DFT results

## CdGeBr6 (R3), sheet, 1 layer
r²SCAN+D3(BJ) results
E_vac − E_CBM: 5.4 eV

## HfSSe, nanosheet
PBEsol results
E_vac − E_CBM: 5.0 eV

## InY2AlN4(11-20) (P3m1), 7.2 Å film
RPBE results
E_vac − E_CBM: 2.0 eV

## wurtzite MgSe(10-10), 18.3 Å film
PBE+D3(BJ) results
E_vac − E_CBM: 3.6 eV

## SnGeSe2 (P21/m), nanosheet, 2 layers
rev-vdW-DF2 results
E_vac − E_CBM: 4.1 eV

## β-BaZn2As2 (I4/mmm), (101) surface, 11.7 Å film
r2SCAN results
E_vac − E_CBM: 3.9 eV

## In3PAs2(010) (Imm2), 12.8 Å film
optB88-vdW results
E_vac − E_CBM: 4.4 eV

## 4H-ZnS(10-10) (P63mc), 16.7 Å film
PBEsol+D3 results
E_vac − E_CBM: 4.2 eV
observed: ZnS (zincblende, F-43m): electron affinity = 3.9 eV

## ilmenite-type CdSnO3(0001), 5.0 Å film
PBE results
E_vac − E_CBM: 4.0 eV

## NaLaO2(110) (I41/amd), 8.5 Å film
PBE+rVV10L results
E_vac − E_CBM: 1.8 eV

## Ge4Si(001) (C2/m), 16.5 Å film, hydrogen-capped
PBEsol results
E_vac − E_CBM: 3.8 eV

## Cu2O(111) (Pn-3m), 4.9 Å film
PBE results
E_vac − E_CBM: 4.4 eV
observed: Cu2O (cuprite, Pn-3m): electron affinity = 3.2 eV